Computed values

| crystal | symmetry | case | method | atomic volume [A^3/atom] | measured |
|---|---|---|---|---|---|
| B11 AgTi | P4/nmm, No. 129 | (110) in-plane biaxial strain of +0.8% | EAM (force field) | 17.8 | unstrained AgTi (P4/mmm): volume 17.17 Å³/atom (diffraction) |
| trigonal Te | P3221 | +1% uniaxial strain along [1-100] | optB86b-vdW | 33.5 | unstrained Te (P3121): volume 33.99 Å³/atom (diffraction) |
| orthorhombic Ga₄PAs₂Sb | Amm2, No. 38 | uniaxial strain ε = -2% along [010] | DFT (PBE) | 24.3 | - |
| rhombohedral ordered In₀.₅Ga₀.₅N | R3m, No. 160 | - | PET-MAD-S 1.6 (machine-learned potential) | 13.5 | - |